formula & symmetry & case & theory & remark & result & experiment \\
\hline
Co2PdNiGe4 & #6 & - & PET-OMat-S (machine-learned potential) & - & wavenumber of the lowest-lying optical phonon at the Brillouin zone centre (negative if imaginary) 93.40 cm⁻¹ & - \\
Cd5HgTe6 & P3m1 & - & LAK & - & average electron effective mass 0.08 m0 & - \\
tungsten monocarbide & #186 & -2% biaxial strain in the (0001) plane & r²SCAN & - & volume 12 Å^3/atom & unstrained WC (P-6m2): volume 10.38 Å³/atom (diffraction) \\
ordered Hf0.25Ti0.75 & #47 & - & AM05 & - & near-Fermi-level density of states (DOS, window half-width ≈ 0.2 eV) 1.615 states/eV per atom; ⟨vF⟩ 2.850 10⁵ m/s & - \\
Na4FeO3 & #9 & +2% uniaxial strain along [001] & revTPSS & - & largest atomic spin magnetic moment 3.362 μ_B & - \\
WMoS4 & P-6m2 & +1.5% biaxial strain in the (0001) plane & PBE+D3(BJ) & - & calculated smallest direct gap 1.368 eV & unstrained Mo0.5W0.5S2 (alloy, 2H, P63/mmc): smallest direct gap 1.94 eV (80 K, reflectance spectroscopy) \\
PbMnI4 & #166 & - & PBE+D3(BJ) & - & calculated density 5.830 g/cm³; average nearest-neighbor distance 3.065 angstrom; a 4.261 angstrom; cell length c 41.83 angstrom; average distance from the Mn site to its 6 nearest neighbors 2.926 angstrom & - \\
In4As3P & P-43m & +0.8% biaxial strain in the (001) plane & PET-OMat-S (machine-learned potential) & without LO-TO splitting & highest optical phonon frequency at Γ 276 cm⁻¹ & - \\
HfZrC2 & R-3m & - & r²SCAN & - & near-Fermi-level density of states (DOS, window half-width ≈ 0.2 eV) 0.126 states/eV per atom & - \\
ordered Si0.125Ge0.875 & #215 & - & GFN1-xTB (tight binding) & - & bulk modulus B 70 GPa & - \\
BiInSb2Te6 & R3m & - & LDA & - & volume 31 Å^3/atom & - \\
B2 MgLi & - & - & LAK & - & near-Fermi-level density of states (DOS, window half-width ≈ 0.2 eV) 0.381 states/eV per atom; ⟨vF⟩ 9.715 10⁵ m/s & - \\